First-principles data

ordered Ge0.8Si0.2 [C2/m] | TPSS | calculated widest gap in the density of states around E_F 0.440 eV | calculated HOMO-LUMO energy gap ΔE_HL 0.440 eV [experimental value: Ge0.8Si0.2 (diamond, random alloy, Fd-3m): band gap 0.85 eV (300 K)]
Mg4CdCuO6 [P2/m] | DFT-r2SCAN | maximum site-projected spin moment 0.630 Bohr magnetons
Fe2P-type palladium silicide | MACE-MPA-0 (machine-learned potential) | formation enthalpy -0.69 eV/atom [experimental value: formation enthalpy -240.2 kJ/mol]
Ge2Si [I-4m2], Sb substitutional on Ge (Sb_Ge) (next to 4 Si), Sb doping level: 5% | DFT-r2SCAN | lattice constant a 3.975 Å | cell length c 16.85 Å | avg. dopant–NN distance (4 neighbors) 2.594 Å | relative change in volume per atom 1.841 %
RuFe2Ni [P4/mmm], (110) surface, 8.4 Å film | DFT-r2SCAN (remark: doubtful: the cells may differ in a second way, such as a distortion that only some of them made, so their differences needn't come from the stated change) | density of states N(E) averaged over approximately E_F ± 0.2 eV 0.988 states/eV per atom | spin polarisation in the vicinity of the Fermi level 1.54 % | maximum site-projected spin moment 3.146 Bohr magnetons
ordered Ga0.375Al0.625As [P3m1], neutral O interstitial defect (O_i), 48-atom supercell, elemental reference states | rSCAN (remark: doubtful: it includes the strain energy of another functional's geometry) | defect formation energy -1.76 eV
ordered InP0.5As0.5 [R3m], neutral native In interstitial (In_i), 32-atom supercell, elemental reference states | BLYP (remark: doubtful: it includes the strain energy of another functional's geometry) | defect formation energy 4.36 eV
BiSbTe3 [C2/m], freestanding sheet, 2 layers thick | PBE+D3(BJ) | EA 4.35 eV
AlN [F-43m], Se substituting for N, 1 in 27 | DFT-PBEsol (remark: doubtful) | total spin moment m_s of the cell 0.407 Bohr magnetons | maximum site-projected spin moment 0.004 Bohr magnetons
ordered Mg0.5Hg0.5S [R3m], neutral Mg-on-Hg antisite defect (Mg_Hg), 28-atom supercell, elemental reference states | DFT-r2SCAN (remark: doubtful: it includes the strain energy of another functional's geometry) | defect formation energy -2.90 eV
Si3As4 [P-43m] | DFT-r2SCAN | formation enthalpy -0.06 eV/atom
Sb3GaSeS3Te2 [Cm] | rev-vdW-DF2 | calculated E_g^dir 0.467 eV
TiSiO4 [P2/c], (001) surface, 8.9 Å film | DFT-PBEsol | EA 4.28 eV
Pt2Ga3 (0001) [P-3m1], film thickness 21.0 Å | DFT-PBE | density of states N(E) averaged over approximately E_F ± 0.2 eV 0.225 states/eV per atom
2H-tungsten ditelluride | rev-vdW-DF2 | conduction-band effective mass 0.42 m₀
Hf6AlSiC4 [P-6m2] | DFT-PBE | lattice constant a 3.293 Å | cell length c 19.16 Å